Computed values

When monoclinic aluminium tantalate (space group P2/c, monoclinic) is calculated with HSE06, the mean atomic volume is 10.0 Å^3/atom. As measured, AlTaO4 (C2/m) has a volume of 11.73 Å³/atom (diffraction). We ran r2SCAN on monoclinic As1 Cd1 Sb1 Zn1 (space group P2_1/c, monoclinic) and found that its mean atomic volume is 24.2 Å^3/atom. When orthorhombic C15 Cl8 Mo4 N4 O3 (space group Amm2, orthorhombic) is calculated with r²SCAN+rVV10, the mean atomic volume is 13.9 Å^3/atom. When monoclinic Al4 Ge3 Os8 Si6 (space group Cc, monoclinic) is calculated with PBEsol, the enthalpy of formation is -0.42 eV/atom. When tetragonal C1 Hf5 N4 (space group I4/m, tetragonal) is calculated with r2SCAN, the enthalpy of formation is -1.77 eV/atom. We ran r2SCAN on orthorhombic holmium nickel germanide (Ho2NiGe6) (space group Cmce, orthorhombic) (spin-unpolarized) and found that its crystal density is 8.17 g/cm^3 and its Fermi-level density of states is 0.207 per eV per atom. We ran r2SCAN on orthorhombic yttrium germanide (Y2Ge3) (space group Fmmm, orthorhombic) and found that its mean atomic volume is 22.4 Å^3/atom. We ran PBEsol on tetragonal lithium nickel platinum antimonide (LiNiPtSb) (space group P4/nmm, tetragonal) and found that its calculated VBM–CBM gap is 0.00 eV. When trigonal Cd2 Ge1 Mg1 Se2 Te2 (space group P3m1, trigonal) is calculated with r²SCAN+rVV10, the enthalpy of formation is -0.57 eV/atom. When monoclinic ordered Sc0.125Ga0.875N (space group Cm, monoclinic) is calculated with r2SCAN, the crystal density is 5.70 g/cm^3, the energy above the convex hull of competing phases is 71 meV atom⁻¹ and the crystal binding energy relative to isolated atoms is 4.66 eV/atom. When a (10-11)-oriented surface of rhombohedral lanthanum zinc oxide (LaZnO) (space group R-3m, rhombohedral) is calculated with r2SCAN, the workfunction is 3.10 eV. We ran HSE06 on monoclinic rubidium polyphosphate (space group P2_1/c, monoclinic) and found that its calculated VBM–CBM gap is 7.30 eV.